DFT results

r2SCANh gives tetragonal Rb2NbSCl5 (space group I4mm, #107) a cell volume per atom of 28.6 Å3/atom. GGA-PBE gives rocksalt BaS (space group Fm-3m, #225) a cell volume per atom of 33.2 Å3/atom. As measured, BaS (Fm-3m) has a volume of 32.58 Å³/atom (diffraction). r2SCAN+U predicts that monoclinic Cd2VO3(PO4) (space group P2_1/m, #11) has a magnetic moment of 0.00 Bohr magnetons per atom. GGA-PBE predicts that monoclinic Zr2Ir2Si (space group C2/m, #12) has a magnetic moment of 0.00 Bohr magnetons per atom. r2SCAN+rVV10 predicts that orthorhombic Ir2Se2BrCl (space group Pmc2_1, #26) has a magnetic moment of 0.00 Bohr magnetons per atom. r²SCAN gives orthorhombic Li2CdSi (space group Pmma, #51) a magnetic moment of 0.00 Bohr magnetons per atom. r2SCAN+rVV10 gives monoclinic Rb3TiS3Br (space group P2_1, #4) (spin polarisation off) a density of 3.20 g/cm3 and an E_coh per atom of 3.89 eV per atom. r²SCAN predicts that monoclinic CuBe2AlSe4 (space group Pc, #7) has a magnetic moment of 0.00 Bohr magnetons per atom. HSE gives Pb3WO6 (space group Pc) a calculated band gap E_g of 3.46 eV. r2SCAN+rVV10 predicts that cubic CsPdI3 (space group Pm-3m, #221) has a cell volume per atom of 35.2 Å3/atom. r2SCAN+U predicts that triclinic CoVO3 (space group P-1, #2) has a density of 5.20 g/cm3 and a ΔE vs. competing phases of 17 meV/atom. r2SCAN+U predicts that orthorhombic VSO4 (space group Cmcm, #63) has a cell volume per atom of 11.6 Å3/atom. HSE predicts that tetragonal CuMnCrO4 (space group P4_122, #91) has a HSE06 band gap of 0.82 eV. HSE gives Li3AlN2 (space group I-42d) a calculated smallest valence-to-conduction band separation at the same k-point of 4.00 eV. Experimentally, Li3AlN2 (Ia-3) has a band gap of 4.4 eV (direct). r²SCAN predicts that KBa2Ga5Si (space group P-6m2) has a density of 4.52 g/cm3, a ΔE vs. competing phases of 56 meV/atom, an E_coh per atom of 3.05 eV per atom and a Fermi-level density of states of 0.70 per eV per atom. r2SCAN+U predicts that orthorhombic MnV4O5 (space group Immm, #71) has a formation energy from the elements of -2.09 eV per atom. HSE gives rhombohedral Li3Sc3Te2O12 (space group R3, #146) a calculated band gap E_g of 5.31 eV. r²SCAN predicts that Li2OsTaO6 (space group Pc) has a calculated band gap E_g of 0.76 eV. r2SCAN+rVV10 with independent particles and HSE06's gap gives rhombohedral Ra3Cd2O3S2 (space group R3m, #160) (gap: HSE06, wavelength: 589, thickness: 500) a high-frequency dielectric constant ε_∞ in the independent-particle approximation of 4.47. r2SCAN+rVV10 gives BaNi2P4 (space group I4/mmm) a density of 5.17 g/cm3, a ΔE vs. competing phases of -19 meV/atom, an E_coh per atom of 4.52 eV per atom and a Fermi-level density of states of 0.36 per eV per atom. r²SCAN predicts that LiMgPdSn-type VFeCoSi has a formation energy from the elements of -0.41 eV per atom. GGA-PBE predicts that triclinic LiCuMn2O8(O2) (space group P1, #1) has a formation energy from the elements of -1.09 eV per atom. HSE gives trigonal MnPd2F6 (space group P-31m, #162) a largest atomic magnetic moment of 4.26 μB, a saturation magnetic polarisation J_s of 0.10 T and an energetic preference for ferromagnetism over the lowest-lying alternative ordering of -69 meV per magnetic atom. r2SCAN+U gives GdBiFe2O6 (space group Pmc21) a calculated smallest valence-to-conduction band separation at the same k-point of 2.59 eV. In experiments on GdBiFe2O6 (alloy, Pnma), the band gap is 1.8 eV (UV-vis absorption). r2SCAN+rVV10 predicts that tetragonal CsInBr4 (space group I4_1/a, #88) has a formation energy from the elements of -1.37 eV per atom. PBE+U predicts that monoclinic Fe4F13 (space group Cm, #8) has a density of 3.31 g/cm3. r²SCAN predicts that hexagonal LuTiO3 (space group P6_3/mmc, #194) has a formation energy from the elements of -3.46 eV per atom. r²SCAN predicts that tetragonal Na2FeCuAs2 (space group P-4m2, #115) has a cell volume per atom of 18.8 Å3/atom. r²SCAN predicts that hexagonal LaPd3Ga2 (space group P6/mmm, #191) has a density of 9.04 g/cm3, a ΔE vs. competing phases of 9 meV/atom, an E_coh per atom of 4.49 eV per atom and a Fermi-level density of states of 0.46 per eV per atom. r2SCAN+U gives monoclinic LiMnTiO4 (space group C2/m, #12) a formation energy from the elements of -2.60 eV per atom. r2SCAN+rVV10 gives AgBI4 (space group Cc) a formation energy from the elements of -0.10 eV per atom. r²SCAN gives Rb2CoS3 (space group C2/m) a magnetic moment of 0.00 Bohr magnetons per atom.